r2SCAN+rVV10 gives B1 CsF (under 1 GPa) an orientationally averaged effective hole mass (harmonic average) of 1.732 m₀.
vdW-DF-cx gives IrPtNi6Si8 (Pm) (remark: doubtful: it includes the strain energy of another functional's geometry) a formation energy per atom of -0.56 eV/atom.
PBE+D3(BJ) predicts that spinel CdIn2O4 (Fd-3m) has a calculated band gap of 0.90 eV.
PBEsol predicts that Cd3Se2Te (P3m1) (ε_[0001] = +0.75%, uniaxial) has an average volume per atom of 30.2 Å³ per atom.
PBEsol predicts that Ti4CrC5 (R-3m) (under biaxial strain of -1.5% in the (0001) plane, other dimensions fixed) has a net spin moment of 0.03 μ_B/atom.
optB88-vdW gives MnSe (P63/mmc) (remark: not the ground state; doubtful; without LO-TO splitting) a maximum zone-center phonon frequency (no LO-TO splitting) of 208 1/cm.
RPBE predicts that AgCu2Al (F-43m) has a density of states within about 0.2 eV of the Fermi energy of 0.264 states/eV per atom and a mean carrier speed at the Fermi energy of 12.41 10⁵ m/s.
PBEsol predicts that La2TiScO6 (P4/mmm) has an average volume per atom of 12.5 Å³ per atom.
PBEsol predicts that ScB2P3 (Cmcm) has a unit cell dimension a of 3.300 Å, a b of 20.78 Å, a c of 4.816 Å, a D_calc of 3.208 g cm⁻³ and an average nearest-neighbor distance ⟨dNN⟩ of 1.956 Å.
PBEsol predicts that Cs2CuNbSe4 (Fddd) has a unit cell dimension a of 5.727 Å, a b of 14.47 Å, a c of 25.17 Å, a D_calc of 4.702 g cm⁻³, an average nearest-neighbor distance ⟨dNN⟩ of 2.721 Å and a minimum first-shell distance around Se of 2.410 Å. As measured, it has a = 5.804, b = 14.486, c = 25.418 Å (293 K, X-ray diffraction, on the paper's own axes).
PBEsol predicts that RbLiTa2O6 (Fm-3m) (under 10 GPa) has an electron effective mass m* of 0.38 m₀.
PBEsol predicts that IrPt3Si4 (Pm) (ε_[001] = -1%, uniaxial) has a unit cell dimension a of 5.480 Å, a b of 3.608 Å, a c of 5.890 Å, a D_calc of 12.69 g cm⁻³, an average nearest-neighbor distance ⟨dNN⟩ of 2.405 Å and a minimum first-shell distance around Ir of 2.394 Å.